Computed values

AuAgTe$_2$Se$_2$ in P2/c / DFT (r2SCAN) / density 7.44 g/cm³ / energy above competing phases 10 meV/atom / cohesive energy 2.74 eV/atom / states at Fermi level 0.04 per eV per atom
Pb$_3$SiO$_5$ in R3 / hybrid DFT (HSE06) / theoretical least direct gap 3.01 eV
NiCaO$_3$ in P6$_3$mc / DFT (r2SCAN) / theoretical least direct gap 1.91 eV
Mo$_2$BaO$_4$ in P2$_1$/m / r²SCAN+U / largest atomic moment 1.72 μB / magnetisation 0.00 T
half-Heusler SnIrMn / DFT (r2SCAN) / density 10.52 g/cm³ / cohesive energy 4.87 eV/atom / states at Fermi level 0.42 per eV per atom
CsAuHg in Pnma / DFT (r2SCAN) / volume 32.9 Å³/atom
GaCuSeS in I2$_1$2$_1$2$_1$ / hybrid DFT (HSE06) / energy of formation -0.68 eV/atom
layered perovskite RuSr$_2$O$_4$ in I4/mmm / DFT (PBE) / largest atomic moment 0.30 μB / magnetisation 0.07 T / size of the spin polarisation at Fermi level 17 % / lead of parallel spins over the best other order 0.0 meV per magnetic atom
TlCa$_5$Si$_2$ in I4/mcm / DFT (r2SCAN) / density 3.32 g/cm³ / cohesive energy 3.27 eV/atom
MgTeO$_4$ in P2/c / DFT (r2SCAN) / density 5.43 g/cm³ / cohesive energy 4.33 eV/atom
PbRhLi$_2$ in R$\bar{3}$m / DFT (r2SCAN) / energy of formation -0.34 eV/atom
WFeHg$_2$O$_6$ in Imm2 / r²SCAN+U / largest atomic moment 3.89 μB / magnetisation 0.00 T / lead of parallel spins over the best other order -33 meV per magnetic atom
LuCa$_3$GeSi$_5$ in Amm2 / DFT (r2SCAN) / net moment 0.00 μB/atom
Ba3Si2B6O16 in P-1 / DFT (r2SCAN) / volume 11.6 Å³/atom; vs expt.: volume 11.49 Å³/atom (298 K, diffraction)
Al$_2$LiSbO$_6$ in R$\bar{3}$ / DFT (r2SCAN) / theoretical band gap 3.94 eV
CdNaRbO$_2$ in C2/c / hybrid DFT (HSE06) / theoretical band gap 2.57 eV
CsNbBr3 in P63/mmc / DFT (PBE) / density 4.59 g/cm³ / energy above competing phases 151 meV/atom / cohesive energy 3.49 eV/atom
Li3Hg in I4132 / DFT (r2SCAN) / net moment 0.00 μB/atom
Be$_3$Cr$_2$Si in P6$_3$/mmc, spin polarisation off / DFT (r2SCAN) / energy of formation -0.17 eV/atom
Zn$_2$Eu$_2$As$_3$ in C2/m / DFT (PBE) / energy of formation -0.84 eV/atom
defect chalcopyrite Ga$_2$ZnS$_4$ / r²SCAN+D4 / volume 20.6 Å³/atom
L12 Ni3Sn in Pm-3m / the RPA on formation and cohesion (on PBEsol's orbitals) (remark: from white Sn) / formation energy by the RPA -0.22 eV per atom; vs expt.: Ni3Sn (LT, P63/mmc): formation enthalpy -99.6 kJ/mol, or -0.258 eV/atom (298 K, nominal composition Ni0.74Sn0.26, tin solution calorimetry)
Ti2VN3 in Immm / DFT (PBE) / net moment 0.00 μB/atom
Ni$_3$Na$_5$F$_{18}$ in C2 / hybrid DFT (HSE06) / largest atomic moment 0.47 μB / magnetisation 0.03 T